DFT results

[MACE-MPA-0 (machine-learned potential)] CaMg11Pd (#2), neutral vacancy on the Mg sublattice (V(Mg)) (next to 2 Ca, 9 Mg and 1 Pd), 26 atoms per supercell, pure elements as reference: defect formation energy = 0.79 eV
[r²SCAN+rVV10] tin(II) monofluorophosphate (SnPO3F) (#14): avg. interlayer spacing = 6.221 Å
[LDA] SrCa2Cu2 (#9), neutral vacancy on the Ca sublattice (V(Ca)) (3-fold site), 30-atom host supercell: D(E) averaged from about 0.4 eV below to about 0.4 eV above EF = 0.616 states/eV per atom
[r²SCAN] Ag2CdPbTe4 (#42): length of lattice vector a = 9.249 Å, lattice parameter b = 9.241 Å, lattice parameter c = 13.02 Å, mass density = 6.242 g/cm³, mean distance to the closest neighbouring atom = 2.799 Å, mean bond length at the Pb site for 4-fold coordination = 2.917 Å
[MACE-MPA-0 (machine-learned potential)] Ru2PtNiAl4 (P4mm): V/N = 13.4 Å3/atom
[GGA-PBEsol] Hf3PdNiCuAl3 (#174): E_f = -0.60 eV atom⁻¹
[AM05] InGaAl2N4 (#121), neutral vacancy on the In sublattice (V(In)), 40-atom host supercell: net magnetic moment of the simulation cell (spin only) = 3 μB, maximum local spin moment = 0.421 μB
[GGA-PBEsol] Co4InSe8 (#216), substitutional Sn impurity at the In site (Sn(In)), 1 out of 4: ΔE_sub = 0.18 eV
[r²SCAN] calcium-intercalated graphite (CaC6), substitutional Zr impurity at the Ca site (Zr(Ca)), 1 out of 8: D(E) averaged from about 0.4 eV below to about 0.4 eV above EF = 0.176 states/eV per atom
[GGA-PBEsol] Sn2Si7C3 (Cm): V/N = 16.3 Å3/atom
[HSE] Ag3Te (#194), (10-10) facet, 10.7 Å thick layer: calculated smallest valence-to-conduction band gap at the same k-point = 0.843 eV
[GGA-PBEsol] U4ReOsAl6 (#164), (10-10) facet, 9.0 Å thick layer: γ_surf = 1.53 J m⁻²
[GGA-PBEsol] Ti6Ga2C (#225): magnetization M = 0.22 Bohr magnetons per atom
[HISS] ordered Sr0.2Ca0.8O (#12), (010) facet, 3.4 Å thick layer (remark: doubtful: it includes the strain energy of another functional's geometry): γ_surf = 1.26 J m⁻²
[HSE] Ca2Ir3PdGe4 (P-4m2), neutral B interstitial, 30-atom cell, from the pure elements (remark: doubtful: it includes the strain energy of another functional's geometry): defect formation energy = 1.23 eV
[r²SCAN] silver thioarsenate (Ag3AsS4) (#31): V/N = 22.6 Å3/atom; vs experiment: volume = 22.33 Å³/atom (diffraction)
[HSE] Hf2IrSi2, (100) slab, thickness ≈ 8 Å, indices referred to the ordered cell, Ru substituted for the outermost Ir: D(E) averaged from about 0.2 eV below to about 0.2 eV above EF = 0.424 states/eV per atom
[r²SCAN] ScZr4Se8 (#166): length of lattice vector a = 7.534 Å, lattice parameter c = 19.18 Å
[N12] Ba2Au6ZnGa (#166), (11-20) facet, 10.3 Å thick layer (remark: doubtful: it includes the strain energy of another functional's geometry): γ_surf = 0.53 J m⁻²
[HSE] V8Ru (#139), (101) facet, 8.4 Å thick layer: calculated electronic band gap = 0.00 eV
[r²SCAN] Ca2MgPd3Sb4 (#115), substitutional Y impurity at the Ca site (Y(Ca)), 1 out of 8: length of lattice vector a = 4.404 Å, lattice parameter c = 11.91 Å, ⟨dNN⟩ (dopant site, 16-fold coordination) = 3.514 Å, lattice volume change on a per-atom basis = -0.378 %
[MS0] WAl12 (#204), substitutional La impurity at the W site (La(W)), 1 out of 4: D(E) averaged from about 0.4 eV below to about 0.4 eV above EF = 0.389 states/eV per atom
[r²SCAN] Zr3Ir (#121), (101) facet, 12.5 Å thick layer: mean distance to the closest neighbouring atom = 2.712 Å, film thickness (nucleus to nucleus) = 11.58 Å, minimum distance between any two atoms = 2.613 Å
[HSE] Mg4ZrTiO8 (#2): calculated electronic band gap = 4.69 eV
[r²SCAN] AgCuAl (P21/m), (010) surface, 4.4 Å film: γ_surf = 1.07 J m⁻²
[optB86b-vdW] Sr2CaAu (Pnma) (remark: doubtful: it includes the strain energy of another functional's geometry): E_f = -0.45 eV atom⁻¹
[HISS] Y3Rh2Au3, (10-10) slab, thickness ≈ 12 Å, indices referred to the ordered cell, Ru substituted for the outermost Rh: D(E) averaged from about 0.2 eV below to about 0.2 eV above EF = 0.357 states/eV per atom
[r²SCAN] NbCo2Ga (Fm-3m): V/N = 13.0 Å3/atom; vs experiment: volume = 13.17 Å³/atom (diffraction)
[GGA-PBEsol] ordered Hf1.5Zr0.5Rh (#99), substitutional Ta impurity at the Hf site (Ta(Hf)) (next to 5 Hf, 4 Rh and 4 Zr), 1 out of 12: ΔE_sub = 0.45 eV
[PBE0] RbLiZnTe2 (#119): calculated electronic band gap = 2.99 eV
[HSE] Rb2Sb2SSe3 (#1), substitutional Cl impurity at the Se site (Cl(Se)) (site 2 of 3), 1 out of 12: length of lattice vector a = 6.742 Å, lattice parameter b = 7.059 Å, lattice parameter c = 7.133 Å, lattice volume change on a per-atom basis = -0.793 %
[r²SCAN+D4] CsAgCl2 (#129), (100) facet, 12.4 Å thick layer: conduction band minimum below the vacuum level = 2.63 eV